FeCd2Ag (space group #123), (001) in-plane biaxial strain of +3%, no out-of-plane cell relaxation; DFT-PBEsol (remark: without LO-TO splitting); ω_max(Γ) 180 cm-1
In2Au3Sb5 (space group #160); DFT-r2SCAN (remark: without LO-TO splitting); ω_max(Γ) 168 cm-1
CuInTe2 (space group #122); PET-OMAD-S (machine-learned potential) (remark: without LO-TO splitting); ω_max(Γ) 182 cm-1
Li6OTe2 (space group P-3m1); r2SCAN+D3(BJ)-ATM (remark: without LO-TO splitting); ω_max(Γ) 533 cm-1
CaOs2Al3 (space group #123); DFT-HSE06 (remark: without LO-TO splitting); ω_max(Γ) 422 cm-1
ZrTi2Ni3Si3 (space group P3m1), +1.5% biaxial strain in the (0001) plane; DFT-r2SCAN (remark: without LO-TO splitting); ω_max(Γ) 360 cm-1
MoP (space group I41md); DFT-HSE06 (remark: without LO-TO splitting); ω_max(Γ) 456 cm-1; vs measured: MoP (P-6m2): highest zone-centre phonon = 409 cm⁻¹ (single crystal, Raman at room temperature)
SbO2F (space group #9); DFT (LDA) (remark: without LO-TO splitting); ω_max(Γ) 784 cm-1
V2B3 (space group #63), under biaxial strain of +1% in the (001) plane; DFT-PBEsol (remark: without LO-TO splitting); ω_max(Γ) 938 cm-1
Nb2W3Mo4 (space group #164), under biaxial strain of -1% in the (0001) plane; DFT-r2SCAN (remark: without LO-TO splitting); ω_max(Γ) 261 cm-1
Sr3N2 (space group #12); PET-MAD-S 1.6 (machine-learned potential) (remark: without LO-TO splitting); ω_max(Γ) 474 cm-1
AlN, +1% [0001] uniaxial strain, lateral dimensions fixed; DFT-r2SCAN (remark: without LO-TO splitting); ω_max(Γ) 730 cm-1; vs measured: AlN (F-43m): highest zone-centre phonon = 646 cm⁻¹ (film, infrared spectroscopic ellipsometry)